Simulation summary

PET-OMAD-S (machine-learned potential) gives HfGe2SiO8 (space group Cmm2, #35) a cell volume per atom of 10 Å3/atom.
r2SCAN gives CuGaSSe (space group Pmm2, #25) a ΔEf of -0.6 eV/atom.
PBE gives Hf3ZrN4 (space group Imm2, #44) (-1% uniaxial strain along [010]) a N(E) within ~0.2 eV of EF of 0.241 states/eV per atom, a strain energy per atom of 1.854 meV per atom and a uniaxial normal stress (compression negative) of -5.043 GPa.
PET-MAD-S 1.6 (machine-learned potential) predicts that NiWNb2Mo4 (space group P4/mmm, #123) (+1% biaxial strain in the (001) plane) has a cell volume per atom of 16 Å3/atom.
MACE-MPA-0 (machine-learned potential) predicts that Pd3PtGe2Si2 (space group Pm) has a GH of 50.02 GPa and a polycrystalline Young's modulus (Hill) of 133.2 GPa.
PBE+D3(BJ) gives tsumoite (bismuth monotelluride) (-1% biaxial strain in the (0001) plane) a strain energy per atom of 1.491 meV per atom and a mean in-plane normal stress in the tension-positive convention of -0.657 GPa.
PET-OMat-S (machine-learned potential) gives NiCuZn2 (space group Pmmm, #47) a ΔEf of -0.2 eV/atom.
WC predicts that Cd2SeTe (space group P3m1, #156) has a cell volume per atom of 31 Å3/atom.
revTPSS predicts that TiVO4 (space group Imm2, #44) has a N(E) within ~0.2 eV of EF of 0.344 states/eV per atom, a spin polarization near EF of 97.98 % and a largest local magnetic moment (spin contribution) of 0.979 μ_B.
PBEsol predicts that TiMoN2 (space group P-6, #174) (-1% uniaxial strain along [1-100]) has a N(E) within ~0.4 eV of EF of 0.183 states/eV per atom, a strain energy per atom of 1.383 meV per atom and a uniaxial normal stress (compression negative) of -4.139 GPa.
PBE predicts that SnSi2O6 (space group C222, #21) has a theoretical lowest direct band-gap energy E_dir of 3.197 eV.
PBE+D3(BJ) gives W3MoS8 (space group P-6m2, #187) (-1.5% biaxial strain in the (0001) plane) a theoretical energy gap of 0.9 eV. Experiment gives Mo0.25W0.75S2 (alloy, P63/mmc) an optical gap of 1.9 eV (1 layer, reflectance contrast at room temperature).
PBE predicts that Ni2In-type Mn2Sn (space group P63/mmc) (+1% uniaxial strain along [1-100]) has a net spin moment of 2.0 μB per atom. Experiment gives unstrained Mn2Sn (P63/mmc) a saturation moment per atom of 0.9 μB.
MACE-MPA-0 (machine-learned potential) predicts that CoRh (space group P-6m2) (remark: without LO-TO splitting) has a top zone-centre optical mode of 259 1/cm.
PBE predicts that SnGe3O8 (space group Cmmm, #65) (-4.5% uniaxial strain along [001]) has a longest Sn–neighbour distance in the first coordination sphere of 2.108 Å and a mean transverse normal strain of 1.758 %.
optB86b-vdW predicts that strontium iron niobate (space group P4/mmm, #123) has a N(E) within ~0.2 eV of EF of 0.288 states/eV per atom, a spin polarization near EF of -40.20 % and a largest local magnetic moment (spin contribution) of 3.089 μ_B.